Simulation summary

With r2SCAN+rVV10, we obtain for Ag2CdSiTe2Se2 (C2) a formation energy of -0.29 eV/atom.
With r2SCAN+rVV10, we obtain for ordered HgTe0.2S0.8 (P3m1, no. 156) a formation energy of -0.16 eV/atom.
With r2SCAN+U, we obtain for CrSbO5 (C2/c, no. 15) a formation energy of -1.59 eV/atom.
With DFT (r2SCAN), we obtain for Dy3GaS6 (Cmc2_1, no. 36) a formation energy of -2.02 eV/atom.
With DFT (r2SCAN), we obtain for Nb3P (P4_2/n, no. 86) a formation energy of -0.73 eV/atom.
Calculations on PrOI (P4/nmm, no. 129) with r2SCAN+rVV10 yield a formation energy of -2.96 eV/atom.
With DFT (r2SCAN), we obtain for BaSrCuO3 (C2/m, no. 12) a formation energy of -2.25 eV/atom.
Calculations on Ti5As3 (Pnma, no. 62) with DFT (r2SCAN) yield a formation energy of -0.98 eV/atom.
Calculations on Ba3VO5 (P4/ncc, no. 130) with r2SCAN+U yield a formation energy of -2.94 eV/atom.
With DFT (r2SCAN), we obtain for NaNpO2(CO3) (Pmn2_1, no. 31) a formation energy of -2.46 eV/atom. As measured, NaNpO2(CO3) (Pmn21) has a formation enthalpy of -1886 kJ/mol (298.15 K, solution calorimetry in 1.00 M HCl).
With r2SCAN+rVV10, we obtain for La3CuSiSe7 (P63) a formation energy of -1.70 eV/atom.
With DFT (r2SCAN), we obtain for Ca2LaSbO6 (Pc) a formation energy of -2.92 eV/atom.
With r2SCAN+rVV10, we obtain for Bi6GeSe10 (R-3m, no. 166) a formation energy of -0.40 eV/atom.
Calculations on saltonseaite (K3NaMnCl6) with r2SCAN+U+rVV10 yield a formation energy of -2.08 eV/atom.
With r2SCAN+U, we obtain for ZnFeSnO4 (Imma, no. 74) a formation energy of -1.74 eV/atom.
With r2SCAN+rVV10, we obtain for Sr3TeSe2 (P-3m1) a formation energy of -2.26 eV/atom.
Calculations on MgSb2Se4 (C2/m, no. 12) with r2SCAN+rVV10 yield a formation energy of -0.62 eV/atom.
Calculations on HfTi2N3 (Immm, no. 71) with DFT (r2SCAN) yield a formation energy of -1.90 eV/atom.
With r2SCAN+rVV10, we obtain for ordered Mg0.25Cd0.5Zn0.25Se (I-4, no. 82) a formation energy of -0.93 eV/atom.
With r2SCAN+rVV10, we obtain for KLaS2 (R-3m, no. 166) a formation energy of -2.21 eV/atom.
With DFT (r2SCAN), we obtain for In3TaO7 (P-1, no. 2) a formation energy of -2.18 eV/atom.
Calculations on Ho2NiAs2 (P63/mmc) with DFT (r2SCAN) yield a formation energy of -1.42 eV/atom.
With DFT (r2SCAN), we obtain for monoclinic FeGe a formation energy of 0.03 eV/atom.
Calculations on Ag2FeF5 (Immm) with r2SCAN+U yield a formation energy of -1.93 eV/atom.